{"compound": "W₅BP₃", "space_group": "#193", "method": "PBE", "density [g/cm³]": 13.89, "energy above competing phases [meV/atom]": 298, "cohesive energy [eV/atom]": 6.59, "states at Fermi level [per eV per atom]": 0.61}
{"compound": "cesium copper scandium telluride (CsCu₂Sc₃Te₆)", "space_group": "#12", "method": "HSE06", "theoretical band gap [eV]": 0.75}
{"compound": "ZrLu₂O₃F₄", "space_group": "#39", "method": "HSE06", "theoretical band gap [eV]": 5.96}
{"compound": "cobalt nickel phosphide (CoNi₂P)", "space_group": "#82", "method": "PBE", "volume [Å³/atom]": 10.8}
{"compound": "vanadium hydride (VH₂)", "space_group": "#194", "method": "r²SCAN", "volume [Å³/atom]": 6.3, "lab value": "VH2 (Fm-3m): volume 6.49 Å³/atom (diffraction)"}
{"compound": "NH3S2Cl2", "space_group": "P1", "method": "r²SCAN+D4", "volume [Å³/atom]": 17.9}
{"compound": "Sc₆FePb₂ intermetallic", "space_group": "#189", "method": "PBEsol", "density [g/cm³]": 6.25, "states at Fermi level [per eV per atom]": 1.00}
{"compound": "sodium aluminum telluride (NaAlTe₂)", "space_group": "#122", "method": "HSE06", "theoretical band gap [eV]": 3.13}
{"compound": "cesium potassium lithium chloride (Cs₂KLiCl₄)", "space_group": "#122", "method": "r²SCAN+rVV10", "density [g/cm³]": 2.94, "energy above competing phases [meV/atom]": 89, "cohesive energy [eV/atom]": 3.36}
{"compound": "sodium lead lutetium fluoride (NaPbLuF₆)", "space_group": "#190", "method": "PBE0", "theoretical band gap with spin-orbit coupling [eV]": 6.02, "energy above competing phases [meV/atom]": 23}
{"compound": "barium manganese oxide (BaMn₄O₅)", "space_group": "#71", "method": "r²SCAN+U", "net moment [μB/atom]": 0.00}
{"compound": "MgSeO3·H2O", "space_group": "P1", "method": "r²SCAN+U", "theoretical band gap [eV]": 5.16}
{"compound": "potassium lutetium vanadium oxide (K₆Lu₅VO₁₂)", "space_group": "#164", "method": "r²SCAN+U", "remark": "the magnetic order is undecided", "largest atomic moment [μB]": 1.66, "magnetisation [T]": 0.07, "lead of parallel spins over the best other order [meV per magnetic atom]": 0.0}
{"compound": "rubidium lutetium fluoride (RbLu₂F₇)", "space_group": "#59", "method": "r²SCAN+rVV10", "net moment [μB/atom]": 0.00}
{"compound": "U₃Pt₃Ga₈ intermetallic", "space_group": "#71", "method": "r²SCAN", "energy of formation [eV/atom]": -0.58}
{"compound": "PbSiO₄", "space_group": "#141", "method": "r²SCAN", "theoretical band gap [eV]": 0.89}